First-principles data

Within PBE0, Bi2O2(TeO3) (Aem2) is found to have a theoretical smallest direct gap of 4.28 eV, a mass per unit volume of 7.65 g/cm3 and a formation energy ΔEcp relative to the most competing phases of -48 meV/atom. When it is measured, the band gap is 3.21 eV and the density is 7.78 g/cm³ (smirnite, specific gravity).

Within r2SCAN+rVV10, BiCuP2Te6 (No. 148) is found to have a theoretical smallest direct gap of 0.94 eV.

Within HSE06, PbAu2F8 (No. 2) is found to have a theoretical smallest direct gap of 3.21 eV.

Within r2SCAN+rVV10, MgBePb2As4 (No. 82) is found to have a theoretical smallest direct gap of 0.08 eV.

Within HSE06, CdZn4Se4S (No. 82) is found to have a theoretical smallest direct gap of 2.26 eV, a mass per unit volume of 5.10 g/cm3 and a formation energy ΔEcp relative to the most competing phases of 14 meV/atom.

Within HSE06, Ba2CaWO6 (I4/m) is found to have a theoretical smallest direct gap of 4.37 eV and a theoretical band gap with SOC of 4.33 eV. In the lab, it shows an optical gap of 3.6 eV (at room temperature, from the onset of optical absorption) and a band gap of 3.6 eV (powder, diffuse reflectance).

Within HSE06, Ga2GeS (No. 122) is found to have a theoretical smallest direct gap of 1.47 eV, a mass per unit volume of 4.54 g/cm3 and a formation energy ΔEcp relative to the most competing phases of 20 meV/atom.

Within HSE06, Mg2Ga2Se2S3 (No. 1) is found to have a theoretical smallest direct gap of 3.33 eV.

Within HSE06, Li2SnSiS4 (No. 121) is found to have a theoretical smallest direct gap of 2.58 eV and a theoretical band gap with SOC of 2.35 eV.

Within HSE06, Ca2Ge3O8 (No. 12) is found to have a theoretical smallest direct gap of 5.41 eV, a mass per unit volume of 4.68 g/cm3 and a formation energy ΔEcp relative to the most competing phases of 16 meV/atom.

Sr2NCl (No. 166) was studied in HSE06+D3, where its theoretical smallest direct gap equals 2.85 eV, its mass per unit volume equals 4.25 g/cm3 and its formation energy ΔEcp relative to the most competing phases equals -113 meV/atom.

Ag2GaBTe4 (No. 82) was studied in HSE06, where its theoretical smallest direct gap equals 1.61 eV, its mass per unit volume equals 6.09 g/cm3 and its formation energy ΔEcp relative to the most competing phases equals 83 meV/atom.

LaY3S6 (P21/m) was studied in HSE06, where its theoretical smallest direct gap equals 1.84 eV.

Within HSE06, Rb2Mn3Te4 (No. 72) is found to have a theoretical smallest direct gap of 2.90 eV.

Within HSE06, scheelite KReO4 is found to have a theoretical smallest direct gap of 5.87 eV, a mass per unit volume of 4.50 g/cm3 and a formation energy ΔEcp relative to the most competing phases of -207 meV/atom. When KReO4 (I41/a) is measured, the density is 4.68 g/cm³ (tetragonal).

Within HSE06, ordered GaAs0.75P0.25 (No. 215) is found to have a theoretical smallest direct gap of 1.67 eV. In the lab, GaAs0.75P0.25 (alloy, F-43m) shows a band gap of 1.72 eV (film, photoluminescence).

Sr6ScAl(BO3)6 (No. 148) was studied in HSE06, where its theoretical smallest direct gap equals 6.93 eV, its mass per unit volume equals 4.17 g/cm3 and its formation energy ΔEcp relative to the most competing phases equals -5 meV/atom.

Within HSE06, CsPrMnTe3 (No. 63) (remark: 4f levels left out) is found to have a theoretical smallest direct gap of 2.22 eV.

BaZnO2 (No. 152) was studied in r2SCANh, where its theoretical smallest direct gap equals 3.72 eV, its theoretical band gap with SOC equals 3.69 eV, its mass per unit volume equals 5.83 g/cm3 and its formation energy ΔEcp relative to the most competing phases equals -12 meV/atom.

Within HSE06, Sr2YTaO6 (P21/c) is found to have a theoretical smallest direct gap of 5.53 eV. When Sr2YTaO6 (P21/c) is measured, the band gap is 4.7 eV (powder, diffuse reflectance).

GaAl2P3 (No. 156) was studied in HSE06, where its theoretical smallest direct gap equals 3.02 eV.

Dy4MgS7 (No. 8) was studied in HSE06 (remark: 4f levels left out), where its theoretical smallest direct gap equals 2.20 eV.

SrIn2O4 (No. 62) was studied in HSE06, where its theoretical smallest direct gap equals 3.57 eV and its theoretical band gap with SOC equals 3.52 eV. When it is measured, the band gap is 3.6 eV (tunnel structure).

FeTiTe (No. 216) was studied in HSE06, where its theoretical smallest direct gap equals 2.63 eV.

Zn2SiO4 (No. 62) was studied in HSE06, where its theoretical smallest direct gap equals 4.64 eV, its mass per unit volume equals 4.97 g/cm3 and its formation energy ΔEcp relative to the most competing phases equals 84 meV/atom. In the lab, Zn2SiO4 (willemite, R-3) shows a band gap of 5.4 eV and a density of 3.9 g/cm³.

CoGeS (P21/c) was studied in HSE06, where its theoretical smallest direct gap equals 0.77 eV.

ordered Sr0.5Ca0.5O2 (No. 12) was studied in HSE06, where its theoretical smallest direct gap equals 4.90 eV.

Within HSE06, AgHg2GaS4 (No. 121) is found to have a theoretical smallest direct gap of 1.17 eV.

Li2MgGeTe4 (I-4) was studied in HSE06, where its theoretical smallest direct gap equals 2.15 eV and its theoretical band gap with SOC equals 1.65 eV.

ZrSi2O6 (C2/c) was studied in HSE06, where its theoretical smallest direct gap equals 6.88 eV.

Within r2SCANh, ZnAl2O4 spinel (No. 227) is found to have a theoretical smallest direct gap of 5.79 eV, a mass per unit volume of 4.65 g/cm3 and a formation energy ΔEcp relative to the most competing phases of -67 meV/atom. Experiment gives it a density of 4.62 g/cm³ (gahnite).

Within HSE06, Cu2CdGeS4 (I-42m) is found to have a theoretical smallest direct gap of 1.60 eV and a theoretical band gap with SOC of 1.59 eV. Experimentally, Cu2CdGeS4 (orthorhombic wurtzite-like, Pmn21) has a band gap of 2.05 eV (quoted from earlier experiment). Experimentally, Cu2CdGeS4 (orthorhombic, Pmn21) has a band gap of 2.05 eV.